Computed values

compound; space group; case; functional; remark; result; expt.
TaPt3S6Se2; P2/m; -2% biaxial strain in the (100) plane; PBE+D3(BJ); -; "maximum first-shell bond length around platinum 2.547 Å; strain perpendicular to the (100) plane 2.738 %"; -
rutile SnO2; P42/mnm; +1.6% biaxial strain in the (001) plane; MACE-MPA-0 (machine-learned potential); -; "ΔE vs. the undeformed cell 5.102 meV atom⁻¹; direction-averaged in-plane stress σ_ip (positive for tension) 3.990 GPa"; -
alpha-lithium nitride; -; +1% (0001) biaxial strain; HSE06@PBE; -; theoretical minimum direct energy gap 2.284 eV; -
1T-SnSSe; -; -; DFT-LDA; -; ΔH_f -0.46 eV per atom; -
W3MoSe4Te4; Pmm2, #25; +2% strain along [001], no Poisson relaxation; PBE+D3(BJ); -; "average distance from each atom to its closest neighbor 2.603 Å; minimum first-shell coordination distance d_min of Mo 2.549 Å; maximum first-shell bond length around molybdenum 2.732 Å"; -
lacunar spinel Mo4AlS8; F-43m, #216; -; rev-vdW-DF2; -; net magnetic moment μ 0.06 Bohr magnetons per atom; -
Mg4SnZnO6; P2/m, #10; -; mBJ; -; CBM effective mass 0.60 m_0; -
In6P5As; R3, #146; -; GFN1-xTB (tight binding); -; bulk modulus K 65 GPa; -
zinc sulfide (ZnS); P3m1, #156; uniaxially strained by +2.4% along [1-100]; Stillinger-Weber (force field); -; V/N 19.9 A^3/atom; unstrained ZnS (10-layer polytype, P63mc): volume = 19.76 Å³/atom (diffraction)
PtNiS2; Pmmm, #47; +3% (001) biaxial strain; DFT (PBE); doubtful; "electronic density of states near the Fermi level (within about 0.2 eV) 0.130 states/eV per atom; mean carrier speed at the Fermi energy 2.171 10⁵ m/s"; -
Hf2PbSiO8; I-4m2; -; DFT (PBEsol); -; ΔH_f -2.63 eV per atom; -
ordered Sn0.4Si0.6C; Cm, #8; uniaxially strained by +1.2% along [010]; DFT (PBE); -; "maximum first-shell bond length around carbon 2.201 Å; mean strain normal to the load axis -0.216 %"; -
ordered InSb0.25P0.75; P-43m, #215; +4.5% biaxial strain in (001), no Poisson relaxation; PET-OMAD-S (machine-learned potential); -; "ΔE vs. the undeformed cell 39.32 meV atom⁻¹; direction-averaged in-plane stress σ_ip (positive for tension) 4.593 GPa"; -
ordered Si1.5Ge1.5N4; Pm, #6; -; DFT (PBE); -; "unit cell dimension a 7.866 Å; unit-cell parameter b 3.014 Å; lattice constant c 7.896 Å; calculated density 4.230 g/cm³; average distance from each atom to its closest neighbor 1.771 Å; cell angle beta (conventional cell) 119.7 °"; -
Be4EuZn4Al4; C2/m; -; PBE+U; -; net magnetic moment μ 0.00 Bohr magnetons per atom; -
wurtzite silicon carbide; -; uniaxially strained by -2.25% along [11-20]; PET-OMat-S (machine-learned potential); -; V/N 10.3 A^3/atom; unstrained SiC (P63mc): volume = 10.34 Å³/atom (diffraction)
NbZrCN; R3m, #160; -; r2SCAN meta-GGA; -; "electronic density of states near the Fermi level (within about 0.2 eV) 0.326 states/eV per atom; mean carrier speed at the Fermi energy 6.725 10⁵ m/s"; -
Hf6CN5; P-3m1; +1% uniaxial strain along [1-100]; r2SCAN meta-GGA; -; V/N 11.7 A^3/atom; -
TiSiC2; P3m1, #156; -1.5% (0001) biaxial strain; DFT (PBEsol); -; CBM effective mass 0.91 m_0; -
Sn3SSe5; R3, #146; -1.5% (0001) biaxial strain; PBE+D3; -; CBM effective mass 0.33 m_0; -
ordered Mg0.75Zn0.25O; P4/mmm, #123; pressure: 10 GPa; PBE+D3; -; theoretical minimum direct energy gap 4.018 eV; -
LiSrLaSn3O9; P3m1, #156; -; DFT (PBEsol); -; theoretical VBM–CBM gap 0.61 eV; -
PF5; P63/mmc; -; rev-vdW-DF2; -; CBM effective mass 0.72 m_0; -
VCr7N8; P3m1, #156; -; DFT (PBEsol); -; electronic density of states near the Fermi level (within about 0.4 eV) 0.641 states/eV per atom; -
Sc3InN4; Cmmm; +1.2% biaxial strain in the (001) plane; DFT (PBEsol); -; "maximum first-shell bond length around nitrogen 2.361 Å; strain perpendicular to the (001) plane -0.572 %"; -
AgAl3; P-6m2, #187; -; r2SCAN meta-GGA; -; "electronic density of states near the Fermi level (within about 0.2 eV) 0.309 states/eV per atom; mean carrier speed at the Fermi energy 11.04 10⁵ m/s"; -
rhombohedral antimony; -; -; DFT (PBEsol); -; "G_VRH 29.29 GPa; Hill-averaged Young's modulus 72.07 GPa; Poisson's ratio (Voigt–Reuss–Hill average) 0.231; longitudinal sound speed in the polycrystalline material 3.514 km/s; transverse elastic wave velocity in the polycrystal 2.080 km/s; Debye temperature from elastic wave velocities 221.1 K"; shear modulus = 20 GPa (trigonal), Young's modulus = 77.9 GPa (298 K), Poisson's ratio = 0.251, longitudinal speed of sound = 3140 m/s (rhombohedral, 293 K), transverse speed of sound = 1800 m/s (295 K), Debye temperature = 200 K (0 to 300 K, approximate value)
Cs2RbCrF6; Fm-3m, #225; -; r2SCAN meta-GGA; -; net magnetic moment μ 0.30 Bohr magnetons per atom; -
ordered MoS1.5Se0.5; P-3m1, #164; -; r2SCAN+D3(BJ); -; "unit cell dimension a 3.201 Å; lattice constant c 24.99 Å; calculated density 5.497 g/cm³; average distance from each atom to its closest neighbor 2.423 Å"; -
LaMn4In8; I4/mmm, #139; -; DFT (PBE); -; net magnetic moment μ 0.83 Bohr magnetons per atom; -
SrCaNCl; R3m; +1.2% biaxial strain in the (0001) plane; DFT (PBEsol); -; theoretical minimum direct energy gap 2.155 eV; -
ZnO; F-43m; -0.5% biaxial strain in the (111) plane; PET-OMat-S (machine-learned potential); -; "ΔE vs. the undeformed cell 0.421 meV atom⁻¹; direction-averaged in-plane stress σ_ip (positive for tension) -1.122 GPa"; -